{"formula": "CsK2RbAu2P2", "sg": "Pm", "case": "+1% biaxial strain in the (001) plane", "xc": "HSE06 hybrid DFT", "lattice constant a [Å]": 6.389, "lattice constant b [Å]": 6.559, "lattice constant c [Å]": 6.360, "density [g/cm³]": 4.921, "mean distance to the nearest neighbour [Å]": 2.918, "shortest distance from Rb to its first shell of neighbours [Å]": 3.464}
{"formula": "MoTeS₄", "sg": "P2/m, #10", "case": "under biaxial strain of +1% in the (100) plane", "xc": "r2SCAN+rVV10", "lattice constant a [Å]": 6.123, "lattice constant b [Å]": 3.693, "lattice constant c [Å]": 6.484, "density [g/cm³]": 4.243, "mean distance to the nearest neighbour [Å]": 2.495, "shortest distance from Te to its first shell of neighbours [Å]": 2.593}
{"formula": "RbGeSbBr6", "sg": "P312", "case": "-1% uniaxial strain along [0001]", "xc": "r2SCAN meta-GGA", "lattice constant a [Å]": 7.257, "lattice constant c [Å]": 7.552, "density [g/cm³]": 3.660, "mean distance to the nearest neighbour [Å]": 2.889, "shortest distance from Ge to its first shell of neighbours [Å]": 2.820, "longest distance from Ge to its first shell of neighbours [Å]": 2.820}
{"formula": "monoclinic WP₂", "case": "+3% [100] uniaxial strain", "xc": "r2SCAN meta-GGA", "lattice constant a [Å]": 8.737, "lattice constant b [Å]": 3.184, "lattice constant c [Å]": 7.460, "density [g/cm³]": 9.086, "mean distance to the nearest neighbour [Å]": 2.410, "shortest distance from P to its first shell of neighbours [Å]": 2.223, "lab value": "WP2 (alpha, monoclinic OsGe2-type, C2/m): a = 8.49, b = 3.162, c = 7.456 Å (single crystal, single-crystal X-ray diffraction, on the paper's own axes); unstrained WP2 (α, C2/m): density = 9.3 g/cm³"}
{"formula": "MgSc₃N", "sg": "Pm-3m, #221", "xc": "r2SCAN meta-GGA", "lattice constant a [Å]": 4.519, "density [g/cm³]": 3.115, "mean distance to the nearest neighbour [Å]": 2.447}
{"formula": "Ta₂CN", "sg": "P3m1, #156", "case": "under biaxial strain of -1% in the (0001) plane", "xc": "r2SCAN meta-GGA", "lattice constant a [Å]": 3.219, "lattice constant c [Å]": 5.941, "density [g/cm³]": 12.09, "mean distance to the nearest neighbour [Å]": 2.036, "shortest distance from N to its first shell of neighbours [Å]": 2.032, "longest distance from N to its first shell of neighbours [Å]": 2.094}
{"formula": "ordered Mg₀.₅Zn₀.₅S", "sg": "R3m, #160", "case": "under biaxial strain of -4.5% in the (0001) plane", "xc": "r2SCAN meta-GGA", "lattice constant a [Å]": 3.725, "lattice constant c [Å]": 19.77, "density [g/cm³]": 3.226, "mean distance to the nearest neighbour [Å]": 2.325, "shortest distance from Mg to its first shell of neighbours [Å]": 2.365, "longest distance from Mg to its first shell of neighbours [Å]": 2.436}
{"formula": "Zr₂N₂Te", "sg": "P6₃/mmc, #194", "case": "at 15 gigapascals", "xc": "r2SCAN meta-GGA", "lattice constant a [Å]": 3.607, "lattice constant c [Å]": 13.62, "density [g/cm³]": 7.317, "mean distance to the nearest neighbour [Å]": 2.293, "shortest distance from Te to its first shell of neighbours [Å]": 2.980, "longest distance from Te to its first shell of neighbours [Å]": 3.607}